{"formula": "TiVSi4", "sg": "F222", "xc": "DFT-PBE", "D_calc [g/cm^3]": 4.349, "nearest-neighbor distance averaged over all atoms [Å]": 2.502, "unit-cell edge length a [Å]": 4.692, "unit cell dimension b [Å]": 8.125, "lattice parameter c [Å]": 8.460, "⟨d_NN⟩ (V site, 10-fold coordination) [Å]": 2.635}
{"formula": "Na2PtH4", "sg": "I4/mmm", "experiment": "a = 5.274, c = 6.788 Å (powder diffraction)", "xc": "DFT-PBEsol", "D_calc [g/cm^3]": 4.547, "nearest-neighbor distance averaged over all atoms [Å]": 1.888, "unit-cell edge length a [Å]": 5.190, "lattice parameter c [Å]": 6.646, "⟨d_NN⟩ (Na site, 8-fold coordination) [Å]": 2.482}
{"formula": "Ta3NbC4", "sg": "Pmmm", "xc": "DFT-PBEsol", "D_calc [g/cm^3]": 12.95, "nearest-neighbor distance averaged over all atoms [Å]": 2.213}
{"formula": "B2 RhAl", "sg": "Pm-3m", "experiment": "density = 8.1 g/cm³ (X-ray), a = 2.986 Å (CsCl type)", "xc": "DFT (LDA)", "D_calc [g/cm^3]": 8.399, "nearest-neighbor distance averaged over all atoms [Å]": 2.555, "unit-cell edge length a [Å]": 2.950, "⟨d_NN⟩ (Rh site, 8-fold coordination) [Å]": 2.555}
{"formula": "Pb2HgTe3", "sg": "Imm2", "xc": "DFT-PBE", "D_calc [g/cm^3]": 8.008, "nearest-neighbor distance averaged over all atoms [Å]": 3.057, "unit-cell edge length a [Å]": 4.679, "unit cell dimension b [Å]": 18.96, "lattice parameter c [Å]": 4.665, "⟨d_NN⟩ (Pb site, 4-fold coordination) [Å]": 3.224}
{"formula": "ScIn2BN4", "sg": "C2/m", "xc": "DFT-r2SCAN", "D_calc [g/cm^3]": 6.434, "nearest-neighbor distance averaged over all atoms [Å]": 2.057, "unit-cell edge length a [Å]": 10.51, "unit cell dimension b [Å]": 2.978, "lattice parameter c [Å]": 5.677, "interaxial angle β in the conventional cell [deg]": 97.53}
{"formula": "PbBi2SnO6", "sg": "R3", "xc": "DFT (LDA)", "D_calc [g/cm^3]": 9.245, "nearest-neighbor distance averaged over all atoms [Å]": 2.167, "unit-cell edge length a [Å]": 5.969, "lattice parameter c [Å]": 14.67, "⟨d_NN⟩ (Sn site, 6-fold coordination) [Å]": 2.095}
{"formula": "SiC", "sg": "P-6m2", "experiment": "SiC (4-layer polytype, P63mc): density = 3.21 g/cm³ (ceramic, sintered, mixed 4H/6H, powder with 0.6 wt% O)", "xc": "DFT-PBE", "D_calc [g/cm^3]": 3.632, "nearest-neighbor distance averaged over all atoms [Å]": 2.097, "unit-cell edge length a [Å]": 2.865, "lattice parameter c [Å]": 2.579, "shortest Si–X distance (X any atom) [Å]": 2.097}
{"formula": "Y3InN4", "sg": "Pmmm", "xc": "DFT-PBEsol", "D_calc [g/cm^3]": 6.531, "nearest-neighbor distance averaged over all atoms [Å]": 2.392, "unit-cell edge length a [Å]": 3.413, "unit cell dimension b [Å]": 4.832, "lattice parameter c [Å]": 6.746, "⟨d_NN⟩ (Y site, 6-fold coordination) [Å]": 2.404}
{"formula": "perovskite CsCaF3", "case": "+2% biaxial strain parallel to (001)", "xc": "DFT-PBE", "D_calc [g/cm^3]": 3.850, "nearest-neighbor distance averaged over all atoms [Å]": 2.494, "distance from fluorine to the closest atom in its first coordination shell [Å]": 2.269, "d_max from F to its first coordination shell [Å]": 2.338, "strain along the (001) plane normal [%]": -0.986}
{"formula": "K2HgSnI6", "sg": "P4/mmm", "xc": "DFT-PBE", "D_calc [g/cm^3]": 4.179, "nearest-neighbor distance averaged over all atoms [Å]": 3.248, "unit-cell edge length a [Å]": 6.100, "lattice parameter c [Å]": 12.38, "⟨d_NN⟩ (I site, 2-fold coordination) [Å]": 3.065}
{"formula": "Hf2SiNb2N5", "sg": "Immm", "xc": "DFT-PBEsol", "D_calc [g/cm^3]": 10.25, "nearest-neighbor distance averaged over all atoms [Å]": 2.113, "unit-cell edge length a [Å]": 2.965, "unit cell dimension b [Å]": 4.382, "lattice parameter c [Å]": 15.98, "⟨d_NN⟩ (Si site, 6-fold coordination) [Å]": 2.035}
{"formula": "ScGaAl2As4", "sg": "P4/mmm", "xc": "DFT-r2SCAN", "D_calc [g/cm^3]": 5.088, "nearest-neighbor distance averaged over all atoms [Å]": 2.637, "unit-cell edge length a [Å]": 3.775, "lattice parameter c [Å]": 10.72, "⟨d_NN⟩ (As site, 6-fold coordination) [Å]": 2.673}
{"formula": "ZrTi2NbO8", "sg": "P-1", "xc": "DFT-PBE", "D_calc [g/cm^3]": 4.845, "nearest-neighbor distance averaged over all atoms [Å]": 2.001, "unit-cell edge length a [Å]": 4.777, "unit cell dimension b [Å]": 5.661, "lattice parameter c [Å]": 5.669, "⟨d_NN⟩ (Nb site, 6-fold coordination) [Å]": 2.016}
{"formula": "delafossite CuRhO2", "experiment": "a = 3.08, c = 17.09 Å", "xc": "DFT-PBE", "D_calc [g/cm^3]": 6.826, "nearest-neighbor distance averaged over all atoms [Å]": 1.906, "unit-cell edge length a [Å]": 3.122, "lattice parameter c [Å]": 17.15, "⟨d_NN⟩ (Rh site, 6-fold coordination) [Å]": 2.065}
{"formula": "hexagonal CdTe", "experiment": "density = 5.9 g/cm³ (wurtzite, 300 K), a = 4.57, c = 7.47 Å (wurtzite, 298 K)", "xc": "DFT-PBEsol", "D_calc [g/cm^3]": 5.797, "nearest-neighbor distance averaged over all atoms [Å]": 2.815, "unit-cell edge length a [Å]": 4.592, "lattice parameter c [Å]": 7.530, "⟨d_NN⟩ (Te site, 4-fold coordination) [Å]": 2.816}
{"formula": "CoNiB2", "sg": "P4/mmm", "xc": "DFT-PBE", "D_calc [g/cm^3]": 7.372, "nearest-neighbor distance averaged over all atoms [Å]": 2.149, "unit-cell edge length a [Å]": 2.513, "lattice parameter c [Å]": 4.966, "⟨d_NN⟩ (B site, 14-fold coordination) [Å]": 2.312}
{"formula": "MoC", "sg": "P63mc", "experiment": "MoC (hexagonal): density = 8.78 g/cm³", "xc": "DFT-PBEsol", "D_calc [g/cm^3]": 7.659, "nearest-neighbor distance averaged over all atoms [Å]": 2.041, "unit-cell edge length a [Å]": 3.529, "lattice parameter c [Å]": 8.681, "⟨d_NN⟩ (Mo site, 4-fold coordination) [Å]": 2.058}
{"formula": "Fe2Co2Pd", "sg": "I4mm", "xc": "DFT (LDA)", "D_calc [g/cm^3]": 9.824, "nearest-neighbor distance averaged over all atoms [Å]": 2.412, "unit-cell edge length a [Å]": 2.706, "lattice parameter c [Å]": 15.51, "⟨d_NN⟩ (Pd site, 12-fold coordination) [Å]": 2.642}
{"formula": "K3MoI6", "sg": "Fm-3m", "xc": "DFT-r2SCAN", "D_calc [g/cm^3]": 3.572, "nearest-neighbor distance averaged over all atoms [Å]": 3.157, "unit-cell edge length a [Å]": 12.19, "I-site bond distance averaged over the first neighbor shell [Å]": 2.806}
{"formula": "In2AlGaSb3As", "sg": "Cm", "xc": "DFT-r2SCAN", "D_calc [g/cm^3]": 5.245, "nearest-neighbor distance averaged over all atoms [Å]": 2.608, "unit-cell edge length a [Å]": 14.63, "unit cell dimension b [Å]": 4.413, "lattice parameter c [Å]": 7.630, "interaxial angle β in the conventional cell [deg]": 99.85}
{"formula": "AgAu2Sn", "sg": "Pmm2", "xc": "DFT-PBEsol", "D_calc [g/cm^3]": 13.96, "nearest-neighbor distance averaged over all atoms [Å]": 2.910, "unit-cell edge length a [Å]": 4.873, "unit cell dimension b [Å]": 5.848, "lattice parameter c [Å]": 5.178, "⟨d_NN⟩ (Au site, 12-fold coordination) [Å]": 2.966}
{"formula": "hexagonal close-packed Ta", "experiment": "Ta (cubic, Im-3m): density = 16.6 g/cm³", "xc": "DFT-PBEsol", "D_calc [g/cm^3]": 16.58, "nearest-neighbor distance averaged over all atoms [Å]": 2.866, "unit-cell edge length a [Å]": 2.866, "lattice parameter c [Å]": 5.093, "shortest Ta–X distance (X any atom) [Å]": 2.866}
{"formula": "CdMgSSe", "sg": "Pmm2", "xc": "DFT-PBE", "D_calc [g/cm^3]": 3.907, "nearest-neighbor distance averaged over all atoms [Å]": 2.535, "unit-cell edge length a [Å]": 4.210, "unit cell dimension b [Å]": 4.226, "lattice parameter c [Å]": 5.918, "⟨d_NN⟩ (Mg site, 4-fold coordination) [Å]": 2.536}
{"formula": "HfTi3O8", "sg": "P-42m", "xc": "DFT-PBEsol", "D_calc [g/cm^3]": 6.277, "nearest-neighbor distance averaged over all atoms [Å]": 1.905, "unit-cell edge length a [Å]": 4.836, "lattice parameter c [Å]": 5.091, "Ti-site bond distance averaged over the first neighbor shell [Å]": 2.050}
{"formula": "RuPt2Ni3Si3", "sg": "Amm2", "xc": "DFT-PBEsol", "D_calc [g/cm^3]": 11.29, "nearest-neighbor distance averaged over all atoms [Å]": 2.315, "unit-cell edge length a [Å]": 3.582, "unit cell dimension b [Å]": 9.996, "lattice parameter c [Å]": 6.173, "⟨d_NN⟩ (Pt site, 15-fold coordination) [Å]": 2.790}
{"formula": "CoNi3Pt8", "sg": "Pm-3m", "xc": "DFT-PBEsol", "D_calc [g/cm^3]": 16.17, "nearest-neighbor distance averaged over all atoms [Å]": 2.464, "unit-cell edge length a [Å]": 5.692, "⟨d_NN⟩ (Pt site, 4-fold coordination) [Å]": 2.465}
{"formula": "GaBNSb", "sg": "R3m", "xc": "rev-vdW-DF2", "D_calc [g/cm^3]": 6.290, "nearest-neighbor distance averaged over all atoms [Å]": 2.033, "unit-cell edge length a [Å]": 2.814, "lattice parameter c [Å]": 24.97, "⟨d_NN⟩ (N site, 3-fold coordination) [Å]": 1.651}
{"formula": "Cd5SeTe4", "sg": "I4/mmm", "xc": "DFT-PBEsol", "D_calc [g/cm^3]": 7.323, "nearest-neighbor distance averaged over all atoms [Å]": 2.899, "unit-cell edge length a [Å]": 4.186, "lattice parameter c [Å]": 29.80, "⟨d_NN⟩ (Cd site, 6-fold coordination) [Å]": 2.968}
{"formula": "Ag2Ni3P", "sg": "R-3m", "xc": "DFT-PBE", "D_calc [g/cm^3]": 8.870, "nearest-neighbor distance averaged over all atoms [Å]": 2.430, "unit-cell edge length a [Å]": 5.052, "lattice parameter c [Å]": 10.74, "⟨d_NN⟩ (Ag site, 16-fold coordination) [Å]": 2.867}
{"formula": "HfNbSi2", "sg": "Cmmm", "xc": "DFT-PBE", "D_calc [g/cm^3]": 8.143, "nearest-neighbor distance averaged over all atoms [Å]": 2.642, "unit-cell edge length a [Å]": 3.719, "unit cell dimension b [Å]": 4.717, "lattice parameter c [Å]": 7.616, "⟨d_NN⟩ (Nb site, 12-fold coordination) [Å]": 2.874}
{"formula": "NaCl-type LaN", "case": "+2% biaxial strain parallel to (001)", "experiment": "unstrained LaN (Fm-3m): density = 6.85 g/cm³", "xc": "DFT-PBEsol", "D_calc [g/cm^3]": 6.838, "nearest-neighbor distance averaged over all atoms [Å]": 2.589, "distance from lanthanum to the closest atom in its first coordination shell [Å]": 2.589, "d_max from La to its first coordination shell [Å]": 2.678, "strain along the (001) plane normal [%]": -1.407}